Computed values

- AlPS₂Se₂ (space group P1): AFQMC cohesive energy of the solid 3.641 eV per atom
- CaIrRuSn₂ (space group I-4m2): PBEsol+DMFT maximum PM-phase persistent d-shell moment 0.101 μB, instantaneous d-shell moment (maximum over sites) 1.438 μB, effective mass enhancement 1.097
- Ga₃InSb₂ (space group P-3m1): r2SCAN atomic volume 24.1 A^3/atom
- YSc2InN (space group P4/mmm): HSE06 formation energy -1.17 eV per atom
- Y3In3Bi2O14 (space group C2): r2SCAN (remark: doubtful) hole effective mass (harmonic mean over directions) 1.909 m0
- Hg₃MgS₄ (space group P-43m): LDA (remark: without LO-TO splitting) highest phonon wavenumber at q = 0 (without LO–TO splitting) 339 1/cm
- Bi₂CaZr (space group C2/m): OFR2 DOS within ~0.4 eV of EF 0.306 states/eV per atom
- FeNiPt₂ (space group P4/mmm), -2.25% uniaxial strain parallel to [001]: r2SCAN+rVV10 total magnetic moment per atom 1.29 μB per atom
- 9R-barium ruthenate: PET-OMat-S (machine-learned potential) atomic volume 14.2 A^3/atom [experiment: volume 13.78 Å³/atom (diffraction)]
- MgHf3C (space group Pm-3m): BLYP calculated energy gap 0.00 eV
- Co₂Nb (space group Immm): vdW-DF-C09 DOS within ~0.4 eV of EF 1.386 states/eV per atom, near-EF spin polarization -32.63 %, maximum site-projected spin moment 0.755 μB
- CoMg₄ (space group I4/m): AM05 DOS within ~0.2 eV of EF 0.425 states/eV per atom
- InGa2BAs3P (space group Cm): PBEsol bulk modulus K 76 GPa
- cubic potassium tantalum oxide, -2% uniaxial strain parallel to [111]: PET-OMAD-S (machine-learned potential) atomic volume 12.6 A^3/atom [experiment: unstrained KTaO3 (Pm-3m): volume 12.69 Å³/atom (298 K, diffraction)]
- chromium monosulfide (space group P6₃/mmc): r2SCAN (remark: not the ground state; doubtful) lowest zone-center optical phonon frequency (negative if imaginary) 132.4 1/cm
- CHf₂InNb (space group P4/mmm): SCAN formation energy -0.47 eV per atom